Formula  Space group  Case  measured  Functional  Remark  Result
monoclinic Sc2InGaN4  C2/m  -  -  HSE06 hybrid DFT  -  theoretical energy gap 2.99 eV
rhombohedral RbCeS2  R-3m  uniaxial [1-100] strain of +1.2%  -  PBEsol+SOC  -  magnetic moment per atom 0.24 μB per atom
VRuIrPt  Pmmm  -  -  HSE06 hybrid DFT  -  theoretical energy gap 0.00 eV
rhombohedral LiBiS2  R-3m  +1.5% biaxial strain parallel to (0001), zero out-of-plane strain  -  r2SCAN meta-GGA  -  theoretical lowest direct bandgap 1.712 eV
orthorhombic KNa2SbS2Se2  Fmm2  -  -  DFT (PBEsol)  -  isotropic aggregate VS 1.825 km/s; θD from elastic constants 202.6 K
MoV  Pm-3m  -  -  HSE06 hybrid DFT  -  K0 252 GPa
trigonal Pt2ZnGa2  P-3m1  -  -  PET-OMat-S (machine-learned potential)  -  K0 130 GPa
tetragonal ZrPbO4  I-4m2  -  -  DFT (PBEsol)  -  cell volume per atom 15.2 Å3/atom
hexagonal TiRuGa  P-62m  -  -  PET-OMat-S (machine-learned potential)  -  K0 170 GPa
monoclinic ordered Sr0.5Ca0.5S2  P2/c  -  -  HSE06 hybrid DFT  -  softest optical mode frequency at q = 0 (negative if unstable) 58.19 cm^-1
monoclinic In2GaAlP4  Cm  -1.2% isotropic strain within the (100) plane  -  r2SCAN meta-GGA  -  cell volume per atom 22.6 Å3/atom
orthorhombic W2VB4  Immm  -  -  optB88-vdW  -  theoretical energy gap 0.00 eV
tetragonal Mn2OSe  I-42d  -  -  DFT (PBEsol)  not the ground state  heat of formation -0.61 eV/atom
monoclinic RbVBr6  C2/m  -  -  r2SCAN+rVV10  doubtful: it includes the strain energy of another functional's geometry  heat of formation -1.26 eV/atom
hexagonal ScHBrI  P63mc  -  -  HSE06+D3  -  theoretical lowest direct bandgap 3.430 eV
orthorhombic PtBiTe  Pmn21  -  -  DFT (PBEsol)  without LO-TO splitting  highest Γ-point phonon frequency 165 cm^-1
rhombohedral Be2Zn3SSe4  R3m  -  -  DFT (PBEsol)  -  softest optical mode frequency at q = 0 (negative if unstable) 42.43 cm^-1; average electronic part of the relative permittivity 6.574; mean long-wavelength refractive index 2.564; birefringence Δn (ne − no) 0.016
MnAuF6  R-3  -  -  DFT (PBEsol)  -  heat of formation -1.69 eV/atom
Heusler FeCo2In  -  -  -  TM  -  density of states N(E) averaged over approximately EF ± 0.2 eV 0.387 states/eV per atom; ⟨vF⟩ 5.088 10⁵ m/s; degree of spin polarisation around EF 6.76 %; maximum local spin moment 2.821 μ_B
trigonal TlSiS3  P-31m  -  -  rVV10  -  softest optical mode frequency at q = 0 (negative if unstable) 22.72 cm^-1
Cd3ZnSe2Te2  Amm2  -  -  DFT-LDA  -  cell volume per atom 28.9 Å3/atom
CdTi2O5  Cmcm  -  -  HSE06 hybrid DFT  -  theoretical energy gap 4.85 eV
orthorhombic BaHgSe2  Amm2  uniaxial strain ∥ [100]: +2%, transverse dimensions constant  unstrained BaHgSe2 (Pmc21): band gap = 1.56 eV (optical diffuse reflectance spectroscopy)  r2SCAN meta-GGA  -  theoretical energy gap 1.46 eV
trigonal W2VSi2C5  P3m1  -  -  r2SCAN+SOC  -  heat of formation 0.18 eV/atom